DFT results

| compound | symmetry | system | experiment | theory | remark | result |
|---|---|---|---|---|---|---|
| Rb2CdI2Cl2 | I4/mmm | - | - | MS2 | - | average electron effective mass 0.48 m0 |
| NbWTe3Se | - | sheet | - | GGA-PBEsol | - | mean nearest-neighbor separation 2.645 angstrom; out-of-plane distance between the outermost atoms 3.870 angstrom; unit-cell edge length a 6.934 angstrom; lattice constant b 11.96 angstrom; average distance from Se to its 3 nearest neighbors 2.570 angstrom; average distance from Te to its 3 nearest neighbors 2.751 angstrom |
| Sn2Si4C5Ge | Pm | - | - | AM05 | - | computed band gap 0.00 eV |
| ordered AlP0.25As0.5Sb0.25 | Pm | Ge at the Sb position, substituted fraction x = 1/4 | - | GGA-PBEsol | - | unit-cell edge length a 6.668 angstrom; lattice constant b 3.966 angstrom; unit-cell edge length c 7.066 angstrom; doped-site bond distance d_avg, averaged over the 4 nearest neighbours 2.466 angstrom; volumetric strain based on volume per atom -1.395 % |
| ordered Al0.75In0.25As0.5Sb0.5 | Fmm2 | - | - | LDA | - | average electron effective mass 0.09 m0 |
| ordered Sn0.5Ge0.5S0.5Te0.5 | Cm | - | - | BLYP | doubtful: it includes the strain energy of another functional's geometry | E_form -0.18 eV/atom |
| InGaSbBi | R3m | - | - | WC | - | mean density of states in a window of roughly ±0.2 eV centred on E_F 0.100 states/eV per atom |
| zinc blende mercury telluride | - | - | band gap = 0 eV (a semimetal, at an unstated temperature) | BLYP | - | computed band gap 0.00 eV |